First-principles data

Calculations on the (100) surface of silicon with HSE06, as a correction to r2SCAN+rVV10 yield a HSE06 ionization potential of 5.37 eV and an electron affinity χ calculated with HSE06 of 4.24 eV. As measured, the (100) surface of Si (Fd-3m) has an ionisation energy of 5.11 eV (single crystal, (100) face, photoelectric yield threshold) and an electron affinity of 3.83 eV ((100) face, angle-resolved UPS).
Calculations on SiTeTh in #139 with r2SCAN+rVV10 yield a total magnetic moment per atom of 0.00 μB/atom.